Computed values

| Formula | Space group | Functional | Remark | Result | expt. |
|---|---|---|---|---|---|
| LiNdCu₂O₄ | P4₂/mmc, No. 131 | r2SCAN | 4f moments left out | maximum local moment m_max 0.55 μ_B; μ_0M 0.00 T; ferromagnetic stabilization energy relative to the lowest competing magnetic order -51 meV per magnetic atom | - |
| Ag3PdGaO4 | P31m | r2SCAN | the magnetic order is undecided | maximum local moment m_max 0.38 μ_B; μ_0M 0.03 T; abs(P(E_F)) 39 %; ferromagnetic stabilization energy relative to the lowest competing magnetic order 0.0 meV per magnetic atom | - |
| Y4MnCoSi4 | P21/m | r2SCAN | - | maximum local moment m_max 3.49 μ_B; μ_0M 0.00 T; abs(P(E_F)) 0.00 %; ferromagnetic stabilization energy relative to the lowest competing magnetic order -41 meV per magnetic atom | - |
| hexagonal VSi₂ | - | r2SCAN | the magnetic order is undecided | maximum local moment m_max 0.18 μ_B; μ_0M 0.06 T; abs(P(E_F)) 16 %; ferromagnetic stabilization energy relative to the lowest competing magnetic order 1 meV per magnetic atom | - |
| CuMgFeO₃ | P2₁/m, No. 11 | r²SCAN+U | - | maximum local moment m_max 3.98 μ_B; μ_0M 0.00 T; ferromagnetic stabilization energy relative to the lowest competing magnetic order -10 meV per magnetic atom | - |
| Li₃Fe₄As₄ | P4mm, No. 99 | r2SCAN | - | maximum local moment m_max 2.76 μ_B; μ_0M 0.00 T; abs(P(E_F)) 0.00 %; ferromagnetic stabilization energy relative to the lowest competing magnetic order -181 meV per magnetic atom | - |
| Ba2CuCoN2 | P21/c | r2SCAN | - | maximum local moment m_max 1.44 μ_B; μ_0M 0.00 T; ferromagnetic stabilization energy relative to the lowest competing magnetic order -217 meV per magnetic atom | - |
| NiAs₂O₆ | P4₂/mnm, No. 136 | r²SCAN+U | - | maximum local moment m_max 1.68 μ_B; μ_0M 0.00 T; ferromagnetic stabilization energy relative to the lowest competing magnetic order -9 meV per magnetic atom | NiAs2O6 (P-31m): ordered moment = 2.11 μB (for Ni, neutron powder diffraction) |
| MnSe | P4/nmm | r2SCAN | - | maximum local moment m_max 4.11 μ_B; μ_0M 0.00 T; ferromagnetic stabilization energy relative to the lowest competing magnetic order -353 meV per magnetic atom | - |
| Ca3IrO5 | C2/c | r2SCAN | the magnetic order is undecided | maximum local moment m_max 0.46 μ_B; μ_0M 0.03 T; ferromagnetic stabilization energy relative to the lowest competing magnetic order 0.0 meV per magnetic atom | - |
| V₂SiO₆ | P4₂/mnm, No. 136 | HSE06 | - | maximum local moment m_max 0.79 μ_B; μ_0M 0.00 T; ferromagnetic stabilization energy relative to the lowest competing magnetic order -31 meV per magnetic atom | - |
| ZnCo₃Fe₇GeO₁₆ | Cm, No. 8 | r²SCAN+U | - | maximum local moment m_max 3.96 μ_B; μ_0M 0.90 T; ferromagnetic stabilization energy relative to the lowest competing magnetic order -126 meV per magnetic atom | - |
| Sc₂Sn | Pnma, No. 62 | r2SCAN | - | maximum local moment m_max 0.58 μ_B; μ_0M 0.31 T; abs(P(E_F)) 28 %; ferromagnetic stabilization energy relative to the lowest competing magnetic order 34 meV per magnetic atom | - |
| Mn₂CoGe | Cm, No. 8 | r2SCAN | - | maximum local moment m_max 3.55 μ_B; μ_0M 0.00 T; abs(P(E_F)) 0.00 %; ferromagnetic stabilization energy relative to the lowest competing magnetic order -34 meV per magnetic atom | Mn2CoGe (F-43m): saturation moment per atom = 0.7475 μB (polycrystal, 5 K, SQUID) |
| Li₂Ca₃LaNi₂N₄ | P-4, No. 81 | r2SCAN | - | maximum local moment m_max 0.44 μ_B; μ_0M 0.06 T; abs(P(E_F)) 100 %; ferromagnetic stabilization energy relative to the lowest competing magnetic order 9 meV per magnetic atom | - |
| Nb₁₂Mn₃Ru | Pm-3m, No. 221 | r2SCAN | - | maximum local moment m_max 3.02 μ_B; μ_0M 0.05 T; abs(P(E_F)) 6 %; ferromagnetic stabilization energy relative to the lowest competing magnetic order -64 meV per magnetic atom | - |